Simulation summary

Compound, Symmetry, System, experimental value, Functional, Result
rock salt PbTe, -, -, volume = 33.73 Å³/atom (diffraction), DFT (PBEsol), average volume per atom 33 Å³/atom
Ta2Zr3CN4, "Amm2, No. 38", -, -, PET-OMat-S (machine-learned potential), formation energy from the elements -1.1 eV atom⁻¹
Pb2MoO5, C2/m, -, "volume = 17.19 Å³/atom (293 K, diffraction)", DFT (PBEsol), average volume per atom 17 Å³/atom
SiSn, "R3m, No. 160", "uniaxial strain ∥ [11-20]: -2.25%, transverse dimensions constant", -, DFT (PBE), average nearest-neighbor distance ⟨dNN⟩ 2.540 Å; min. Sn–1NN distance 2.592 Å; maximum first-shell Sn–neighbour separation r_max 2.863 Å
AgCu5Sn2, "Pmm2, No. 25", (001)-plane biaxial strain: +1.6%, -, PET-OMAD-S (machine-learned potential), energy relative to the unstrained structure 2.777 meV/atom; average in-plane stress (tensile positive) 1.960 GPa
SnGeSb4Te8, -, sheet, -, DFT (r2SCAN), ionization potential (IP) 4.9 eV
PbPS3, P21/c, -, -, mBJ, hole effective mass mh* harmonically averaged over directions 1.015 m0
SnGe4SiN8, "Pm, No. 6", -, -, mBJ, calculated direct band gap 3.195 eV